Computed values

Formula; Symmetry; System; Method; Remark; Result; observed
GeSSe; P-3m1; +1.5% biaxial strain in the (0001) plane; DFT-LDA; -; "DOS within ~0.2 eV of EF 0.220 states/eV per atom; total energy per atom referenced to zero strain 4.420 meV/atom; half-trace of the in-plane stress tensor (compression negative) 2.199 GPa"; -
PtSnS2Te2; P2/m; -; DFT (PBEsol); -; DOS within ~0.2 eV of EF 0.243 states/eV per atom; -
InAl2N3; Immm; -; HSE06@PBE; -; calculated energy band gap 3.6 eV; -
argutite (germanium dioxide); -; -0.8% biaxial strain in the (001) plane; DFT-LDA; -; "total energy per atom referenced to zero strain 1.669 meV/atom; half-trace of the in-plane stress tensor (compression negative) -3.412 GPa"; -
GaIn2P3; I-4m2; -; DFT (PBEsol); -; "elastic stiffness constant C33 105.9 GPa; elastic stiffness constant C44 48.05 GPa; isotropic Poisson ratio (VRH) 0.279; empirically predicted hardness HV 5.592 GPa; polycrystalline longitudinal sound velocity 5.120 km s⁻¹; S-wave velocity of the polycrystalline material 2.834 km s⁻¹"; -
NiPdPtFe; Pmmm; -; DFT (PBE); without LO-TO splitting; highest Γ-point phonon frequency 221 1/cm; -
TaC (tantalum carbide); P63/mmc; -; DFT (r2SCAN); doubtful; ⟨vF⟩ 6.211 10⁵ m/s; -
wurtzite indium phosphide; -; -; r2SCAN+D4; -; volume 26 Å3/atom; InP (F-43m): volume = 25.27 Å³/atom (diffraction)
Al2GaInO6; R3; -; GW (G₀W₀@PBE); -; calculated Eg (direct) 4.985 eV; -
PtZrS2Se2; P2/m; -; PBE+D3(BJ); -; hole effective mass (harmonic mean over directions) 0.471 m_e; -
LiCl (lithium chloride); Pm-3m; -; PBE0; -; calculated Eg (direct) 7.172 eV; LiCl (Fm-3m): optical gap = 8.6 eV (lowest absorption peak)
2H-aluminum nitride; -; at 9 GPa; DFT (PBEsol); -; hole effective mass (harmonic mean over directions) 0.657 m_e; -